Computed values

In2TeSe (space group P63mc), sheet, 2 layers by DFT (LDA) => hole effective mass mh* harmonically averaged over directions 2.028 m0
UPt3 (space group P63/mmc) by SevenNet-0 (machine-learned potential) => cell volume per atom 18.1 Å3/atom [lab value: volume 17.62 Å³/atom (diffraction)]
IrPdSi2(110) surface (space group Pmc21), film 9.0 angstroms in thickness by DFT-r2SCAN => γ_surf 1.60 J m-2
Sc4TiSb5 (space group I4/mmm) by DFT-PBEsol (remark: without LO-TO splitting) => ω_max(Γ) 237 cm-1
ordered V2In0.5Al0.5C (space group P-6m2), neutral C-site vacancy (v_C), 32-atom cell, chemical potentials of the pure elements by r²SCAN+SOC (remark: doubtful: it includes the strain energy of another functional's geometry) => energy of formation 2.79 eV
Ir5AuZn6 (space group Immm), neutral Au-on-Ir antisite (Au_Ir) (site 3 of 3), 24-site supercell by DFT-HSE06 => mean density of states in a window of roughly ±0.4 eV centred on EF 0.242 states/eV per atom
Mg8YZn4 (space group I4/mmm) by DFT-r2SCAN => mean density of states in a window of roughly ±0.4 eV centred on EF 0.323 states/eV per atom
Y3Au2Ga (space group P4/mmm), Sc at the Y position (Sc_Y) (next to 4 Au and 4 Ga), substitution level 1/12 by DFT-r2SCAN => a-axis lattice constant 3.566 Å, lattice parameter c 10.69 Å, ⟨dNN⟩ (dopant site, 8-fold coordination) 2.953 Å, atomic volume change ΔΩ/Ω0 -1.438 %
Rb3MoSe4 (space group I-43m) by MACE-MPA-0 (machine-learned potential) => cell volume per atom 36.7 Å3/atom
Mg3SiS (space group Imma) by MACE-MPA-0 (machine-learned potential) => cell volume per atom 22.0 Å3/atom
La2PtSe (space group P63/mmc), (11-20) surface, 8.2 Å film by DFT-r2SCAN => γ_surf 0.88 J m-2
NaAgCdSe2(11-20) surface (space group P3m1), film 8.7 angstroms in thickness by DFT-HSE06 => electron affinity (EA) 3.46 eV
VS2N3Br2 (space group P-1), neutral Br-site vacancy (v_Br) (1-fold site), 32-site supercell by DD-r²SCANH (remark: doubtful: the cells may be in different spin or electronic states, so their differences needn't come from the stated change) => calculated largest gap near EF 1.876 eV, calculated occupied-unoccupied gap 1.876 eV
RbKCd2As2 (space group P-3m1), (11-20) surface, 11.3 Å film by DFT-PBEsol => γ_surf 0.47 J m-2
Pd3Ag(111) surface (space group Pm-3m), film 11.3 angstroms in thickness by vdW-DF-cx (remark: doubtful: it includes the strain energy of another functional's geometry) => γ_surf 1.71 J m-2
B2 ScAg(110) surface, film 9.6 angstroms in thickness by DFT-r2SCAN => mean density of states in a window of roughly ±0.2 eV centred on EF 0.956 states/eV per atom
NaMn3O6 (space group C2/m) by DFT-PBEsol => magnetization M 0.80 Bohr magnetons per atom
Ca2Sr6NiPd (space group Amm2) by DFT-HSE06 => enthalpy of formation -0.16 eV/atom
ordered Cd0.8Hg0.2Se0.2Te0.8(100) surface (space group Imm2), film 6.8 angstroms in thickness by DFT-PBEsol => γ_surf 0.27 J m-2
MgScNi4 (space group F-43m), neutral Sc-on-Mg antisite (Sc_Mg), 24-site supercell by DFT-r2SCAN => mean density of states in a window of roughly ±0.4 eV centred on EF 0.775 states/eV per atom
YZr5Zn6(001) surface (space group Immm), film 7.1 angstroms in thickness by WC => calculated bandgap 0.00 eV
AuAg (space group P-6m2), Cd at the Au position (Cd_Au), Cd doping level: 8.33% by DFT-PBEsol => mean density of states in a window of roughly ±0.4 eV centred on EF 0.245 states/eV per atom
Mg14GaSn (space group P-6m2) by DFT (LDA) => mean density of states in a window of roughly ±0.4 eV centred on EF 0.420 states/eV per atom
Y8CuAs3Te4 (space group R-3m) by DFT-r2SCAN => a-axis lattice constant 8.405 Å, lattice parameter c 21.12 Å
Sr3SeTe2(010) surface (space group Immm), film 13.0 angstroms in thickness by SevenNet-0 (machine-learned potential) => γ_surf 0.24 J m-2
Y2BiO2 (space group I4/mmm), In substituting for Y, 1 in 10 by WC => mean density of states in a window of roughly ±0.4 eV centred on EF 0.141 states/eV per atom
CaTi3Bi4 (space group Fmmm) by DFT-r2SCAN => mean density of states in a window of roughly ±0.4 eV centred on EF 0.454 states/eV per atom
ZrTa2(10-10) surface (space group P63/mmc), film 4.8 angstroms in thickness by PET-MAD-S 1.6 (machine-learned potential) => γ_surf 2.26 J m-2
LaAg4In8 (space group C2/m), Pt at the Ag position (Pt_Ag) (site 2 of 2), Pt doping level: 25% by WC => mean density of states in a window of roughly ±0.4 eV centred on EF 0.347 states/eV per atom
Ti5Pd3 (space group P4/mmm), neutral Pd-on-Ti antisite (Pd_Ti) (site 2 of 3), Ti-rich limit, 32-atom supercell by DFT-PBEsol => energy of formation 1.38 eV
Ag19AuSn8 (space group P1) by DFT-HSE06 => mean density of states in a window of roughly ±0.4 eV centred on EF 0.263 states/eV per atom
α-PbO2-type TiO2, Re at the Ti position (Re_Ti), substitution level 1/8 by DFT-HSE06 (remark: doubtful) => energy of substitution 5.68 eV